First-principles data

In experiments on GaS (P63/mmc), the ionisation energy is 6.5 eV (ultraviolet photoemission in ultrahigh vacuum). DFT (LDA) predicts that a nanosheet of β-gallium(II) sulfide (4 layers thick) has an E_vac − E_VBM of 5.92 eV.
DFT (LDA) gives a phosphorus substitutional on germanium (P_Ge) (6-fold site) in Ge₃F₈ in #14 (16.7% P doping) a theoretical largest energy gap near the Fermi level of 2.244 eV and a theoretical occupied-unoccupied gap of 0.000 eV.
DFT-HSE06 gives the (11-20) surface of MgSnN2 in R3m (6.8 Å film) an E_vac − E_VBM of 5.83 eV.
DFT-PBE predicts that a neutral Pd-on-S antisite (site 1 of 6) in a sheet of PdTaNbS6 (27-atom cell) (remark: doubtful: the average over energy may be far from the value at the Fermi level itself, and can even change the other way) has a density of electronic states g(E) within roughly 0.4 eV on either side of the Fermi level of 0.181 states/eV per atom.
DFT-r2SCAN gives the (11-20) surface of TaNbC2 in P-6m2 (9.1 Å film) a density of electronic states g(E) within roughly 0.2 eV on either side of the Fermi level of 0.487 states/eV per atom.
LDA (VWN) predicts that Sc₈AlGaN₁₀ in #166 has a theoretical E_gap of 0.16 eV.
DFT-PBE gives NiAs-type chromium(II) selenide(10-10) in #194 (thickness t = 13.1 Å) (remark: not the ground state) a work function Φ of 4.59 eV.
r²SCANh predicts that YZnSiN₃ in #9 has a theoretical E_gap of 3.30 eV.